| formula | symmetry | case | measured | functional | remark | result |
|---|---|---|---|---|---|---|
| FeS | P6̄m2 | - | FeS (P-62c): band gap 0.1 eV (p-type) | DFT-HSE06 | not the ground state | calculated band gap 0.00 eV |
| marcasite RhN₂ | - | uniaxially strained by +0.8% along [010] | - | r²SCAN-L | - | calculated band gap 0.00 eV |
| CaGa₄O₇ | C2/c | +4.5% shear deformation between [100] and [010] | - | DFT-r2SCAN | - | mean distance to the closest neighbouring atom 1.872 Å; minimum first-shell coordination distance d_min of O 1.806 Å; maximum first-shell O–neighbour separation r_max 1.894 Å |
| In₂AlGaSe₆ | R3m | uniaxially strained by +0.75% along [112̄0] | - | HSE06+D3(BJ) | - | calculated Eg^dir 1.418 eV |
| K₂Ta₂Se₃S | P3m1 | - | - | DFT-PBEsol | doubtful | εs 12.5 |
| Ba₄Al₂Ge₂AsP | Pm | - | - | DFT (LDA) | doubtful | optical reflectivity at a wavelength of 589 nm 42.23 %; refractive index at 589 nm 3.151; 589 nm extinction coefficient 2.141; refractive index at 193 nm 1.040 |
| C₇H₅NO₅ | P1̄ | biaxially strained by -0.75% in the (001) plane | unstrained C7H5NO5 (P-1): volume 9.91 Å³/atom (120 K, diffraction) | PET-OMat-S+D3(BJ) (machine-learned potential) | - | volume 9.7 Å^3/atom |
| C₁₈H₄I₄N₄S₄ | P1̄ | - | - | r²SCAN+D3(BJ) | - | E_form 0.12 eV per atom |
| CuAgAl₂S₃Te | Cm | - | - | DFT-HSE06 | - | unit-cell parameter a 7.584 Å; cell length b 7.895 Å; c-axis length 6.912 Å; density 4.267 g/cm^3; mean distance to the closest neighbouring atom 2.360 Å; cell angle beta (conventional cell) 122.4 degrees |
| MnZn2InN | P4/mmm | on the lattice of MnCo2InN | - | DFT-PBEsol | doubtful | spin polarisation of the electronic states near the Fermi level -28.33 %; maximum local spin moment 1.873 μB |
| TiMo₄Al | C2/m | uniaxially strained by -0.75% along [001] | - | BEEF-vdW | - | mean density of states in a window of roughly ±0.2 eV centred on EF 0.822 states/eV per atom |
| Ga₂B₃N₅ | Cm | biaxially strained by +0.75% in the (010) plane | - | DFT-PBEsol | doubtful | hole effective mass (harmonic mean over directions) 0.656 mₑ |
| InAl₃NSb₃ | Pmm2 | - | - | DFT-PBEsol | - | E_form -0.04 eV per atom |
| Ga₂TeS | P4/mmm | at 2 gigapascals | - | DFT-PBEsol | - | volume 20.6 Å^3/atom |
| CaPbSn₂O₆ | Pmm2 | at 6 gigapascals | - | DFT-r2SCAN | - | unit-cell parameter a 4.000 Å; cell length b 8.020 Å; c-axis length 4.055 Å; density 7.414 g/cm^3; mean distance to the closest neighbouring atom 2.104 Å; minimum first-shell coordination distance d_min of O 1.985 Å |
| Ba₂BiVN₄ | P4mm | at 4 gigapascals | - | DFT-r2SCAN | - | volume 17.3 Å^3/atom |